Calculated properties

ordered W0.25Mo0.75STe [Pm]
functional: rev-vdW-DF2
shortest Mo–neighbor distance in the first coordination shell: 2.412 Å
longest Mo bond length in the first coordination shell: 2.736 Å

W2MnMgO8 [C2/m]
functional: PBE+U
a-axis length: 10.53 Å
unit-cell edge length b: 9.687 Å
cell length c: 7.252 Å
β angle of the conventional unit cell: 106.7 °

ordered Si0.5Ge0.5 [Cm], +3% shear strain between [010] and [001]
functional: Tersoff (force field)
total energy per atom referenced to zero strain: 2.994 meV per atom
shear component of the stress tensor: 1.499 GPa

Pt3Se2Te4 [C2/m], C2/m order with 39% unlike pairs
functional: r²SCAN+D3(BJ)
E_form: -0.41 eV per atom

NiO (nickel monoxide) [R-3m]
functional: PBE
magnetic moment: 0.00 μ_B/atom

NaBiTi2O6 (NBT) [C2/m], +2% biaxial strain in the (100) plane
functional: LDA
computed bandgap energy: 2.76 eV
measured: unstrained NaBiTi2O6 (alloy, R3c): band gap 3.26 eV (diffuse reflectance)

orthorhombic ZnSnN2 [Pna21]
functional: PBE
E_form: 0.07 eV per atom

rutile titania [P4_2/mnm]
functional: r²SCAN
direction-averaged hole mass mh (harmonic mean): 2.559 m_0
measured: TiO2 (anatase, I41/amd): hole mass 0.8 m_e

ordered In0.5Sc0.25Al0.25N [R3m], +1% biaxial strain in the (0001) plane
functional: PBEsol
a-axis length: 3.195 Å
cell length c: 30.78 Å
ρ: 6.548 g/cm³
⟨dNN⟩: 2.222 Å
shortest Al–neighbor distance in the first coordination shell: 2.139 Å
longest Al bond length in the first coordination shell: 2.161 Å

ordered Ba0.5Ca0.5VO3 [Cmcm]
functional: PBE+U
mean atomic volume: 12.0 A^3/atom

ordered ZrSSe0.5Te0.5 [P3m1]
functional: PBE+D3(BJ)
E_form: -1.38 eV per atom

Hg2Cd3S2Se3 [R3m]
functional: PET-OMat-S (machine-learned potential)
minimum optical phonon frequency ω_min at the Γ point (imaginary modes negative): 20.61 cm-1

SiGeP2O [P21]
functional: r²SCAN
conduction-band effective mass: 0.43 m_0

ordered Ru2Si0.5Ge0.5 [P-6m2]
functional: MACE-MPA-0 (machine-learned potential)
E_form: -0.09 eV per atom

Bi5SbTe6 [P3m1]
functional: GFN1-xTB (tight binding)
G_VRH: 21.46 GPa
VRH Young's modulus: 57.85 GPa
second-order elastic constant C11: 99.32 GPa
second-order elastic constant C12: 37.33 GPa
second-order elastic constant C13: 54.56 GPa
second-order elastic constant C33: 78.23 GPa

TaNBr [P-3m1]
functional: PBE
density of electronic states g(E) within roughly 0.4 eV on either side of the Fermi level: 0.517 states/eV per atom

TiCrO3 [R32]
functional: PBE
a-axis length: 4.991 Å
cell length c: 14.11 Å
ρ: 4.840 g/cm³
⟨dNN⟩: 1.991 Å
shortest Cr–neighbor distance in the first coordination shell: 1.980 Å
longest Cr bond length in the first coordination shell: 2.039 Å

TiHf2S6 [C2/m], +2% biaxial strain in the (001) plane
functional: LDA
conduction-band effective mass: 0.81 m_0

orthorhombic lanthanum scandate [Pnma], +2% biaxial strain in the (001) plane
functional: PBEsol
computed bandgap energy: 3.90 eV
measured: unstrained LaScO3 (Pnma): band gap 6.0 eV (onset of optical conductivity)

PtRuMn2As2 [Pmn2_1]
functional: PBEsol
mean atomic volume: 14.5 A^3/atom

PtAu [R-3m]
functional: PET-OMAD-S (machine-learned potential)
bulk modulus K: 218 GPa

Bi2O2Te (bismuth oxytelluride) [R-3m]
functional: PBE+D3(BJ)
mean atomic volume: 21.5 A^3/atom

Rb2InCuCl6 [Fm-3m], +1.2% biaxial strain in the (001) plane
functional: vdW-DF-C09
computed bandgap energy: 0.17 eV

YSc4N5 [I4/mmm]
functional: PET-OMAD-S (machine-learned potential)
mean atomic volume: 11.8 A^3/atom